First-principles data

Crystal, Symmetry, System, Method, Remark, Result, expt.
LaYPd₅Zn₅, "P3m1, trigonal", "V_Pd⁰ defect (next to 6 Pd and 2 Zn), pure-element reservoirs, 36-atom supercell", r2SCAN+SOC, doubtful: it includes the strain energy of another functional's geometry, defect formation energy 1.56 eV, -
ordered W₀.₂₅Mo₀.₇₅Te₂, "Imm2, orthorhombic", "V_Te⁰ defect (site 3 of 4), pure-element reservoirs, 24-atom supercell", optB88-vdW, doubtful: it includes the strain energy of another functional's geometry, defect formation energy 2.81 eV, -
Si5C3Ge2, Cm, -, DFT (r2SCAN), -, a 11.48 Å; unit-cell parameter b 3.336 Å; unit-cell parameter c 8.364 Å, -
PbSnO₂, "P4/nmm, tetragonal", "nanosheet, layer count 4", PBE0@PBE, -, "theoretical direct gap E_g,dir 2.894 eV", -
GeBi2Te4, R-3m, "sheet, 1 layer", rev-vdW-DF2, -, E_vac − E_CBM 4.36 eV, -
Co₃Pd₂, -, "(001)-oriented slab, film thickness ~8 Å, {210}-oriented with respect to the parent cubic axes, Cu in place of the outermost Pd", LDA (VWN), -, total magnetic moment per atom 1.10 μB/atom, -
In₃NAs₂(112̄0) slab, "P3m1, trigonal", film 6.0 angstroms in thickness, DFT (PBE), doubtful: it includes the strain energy of another functional's geometry, surface formation energy 0.34 J/m2, -
ScInO₃(0001) slab, "R3̄, rhombohedral", film 4.8 angstroms in thickness, DFT (r2SCAN), -, theoretical E_gap 2.57 eV, -
MoS2, -, "I substituting for S in a sheet, 7.14% I", DFT (r2SCAN), -, z_max − z_min of the atomic positions 3.710 Å; average nearest-neighbor distance at the 3-coordinate dopant site 2.867 Å; relative change in area per atom 1.747 %, -
Co₂NiAgAl₄, "Pmmm, orthorhombic", "Au_Co defect (site 1 of 2), x_Au = 25%", SCAN, -, "near-Fermi-level density of states (DOS, window half-width ≈ 0.4 eV) 0.291 states/eV per atom; spin polarisation of the electronic states near the Fermi level -14.40 %; total spin moment m_s of the cell 3.67 Bohr magnetons; maximum local spin moment 1.252 Bohr magnetons", -
NaGe₃P₃, "Pmc2₁, orthorhombic", "V_P⁰ defect (site 3 of 3), 28-atom supercell", HSE06@PBE, "doubtful: the cell, or its vacuum, may be too small for this result", theoretical maximum gap around the Fermi energy 0.920 eV; theoretical HOMO-LUMO gap 0.479 eV; maximum local spin moment 0.075 Bohr magnetons, "undoped NaGe3P3 (Pmc21): band gap 2.06 eV (powder, diffuse reflectance)"
6H-silicon carbide, "P6₃mc, hexagonal", "C_Si⁰ defect (site 2 of 3), 48-atom supercell", DFT (PBE), -, theoretical maximum gap around the Fermi energy 1.824 eV; theoretical HOMO-LUMO gap 1.824 eV, "undoped SiC (6H, P63mc): band gap 3.03 eV (0 K, indirect)"
PtSn4, Ccce, "(110) surface, 8.4 Å film", DFT (PBE), -, theoretical E_gap 0.00 eV, "bulk PtSn4 (orthorhombic PtSn4 type, Ccce): band gap 0 eV (metallic, no gap)"
arsenic(III) telluride, -, "Si_As defect (6-fold site) in a sheet, substituted fraction x = 1/12", DFT (PBEsol), doubtful, substitution energy E_sub 0.14 eV, -
WSSe, "Pm, monoclinic", "nanosheet, layer count 2", PBE0@PBE, -, theoretical E_gap 2.42 eV, "WSSe (P3m1): optical gap 1.9 eV (film, 1 layer, 0 K, photoluminescence)"
Ni₃Cu₃Sn₂, "Pm, monoclinic", "Cd_Sn defect (site 2 of 2), x_Cd = 25%", DFT (r2SCAN), -, "near-Fermi-level density of states (DOS, window half-width ≈ 0.4 eV) 0.521 states/eV per atom", -
HfNbSnS₆, "P3m1, trigonal", "V_Hf⁰ defect, 36-atom supercell", PBE+D3(BJ), -, "near-Fermi-level density of states (DOS, window half-width ≈ 0.4 eV) 0.487 states/eV per atom", -
ordered SnS₀.₅Se₀.₅, "R3̄m, rhombohedral", -, DFT (PBE), -, V/N 26.7 Å3/atom, -
Al₂In₄As₅P, "P1, triclinic", -, PBEsol+D3, -, hole effective mass (harmonic mean over directions) 0.082 mₑ, -
La₂NCl₃, "Ibam, orthorhombic", "Clᵢ⁰ defect, 24-atom supercell", PBEsol+D3, -, total spin moment m_s of the cell 1 Bohr magnetons; maximum local spin moment 0.220 Bohr magnetons, -
Hg₂ZnSTe₂, "Imm2, orthorhombic", -, Stillinger-Weber (force field), -, G_H 16.78 GPa; VRH-averaged elastic modulus E 45.70 GPa; Poisson's ratio (Hill) 0.362; polycrystalline longitudinal sound velocity 3.256 km/s; aggregate shear-wave velocity V_S 1.516 km/s; Debye temperature (elastic) 166.2 K, -
ordered Sn₀.₅Ge₀.₅Se, "Pmn2₁, orthorhombic", "Br_Se defect (next to 3 Ge), substituted fraction x = 1/16", PBE+rVV10L, doubtful: it includes the strain energy of another functional's geometry, substitution energy E_sub 0.19 eV, -
bulk Janus 3R-MoSSe, -, "nanosheet, layer count 3", DFT-LDA, doubtful, electron band mass 0.73 mₑ, -
Al2BAs3, P3m1, "(11-20) surface, 7.6 Å film", DFT (PBEsol), -, surface formation energy 0.63 J/m2, -